Simulation summary

## Pd2As (space group Cmc21)
r2SCAN meta-GGA results
volume per atom: 15.7 Å3/atom
experimental value: volume = 14.98 Å³/atom (diffraction)

## Ta$_{4}$Cu$_{3}$ (space group P6/mmm), spin-restricted
r2SCAN meta-GGA results
heat of formation: 0.02 eV per atom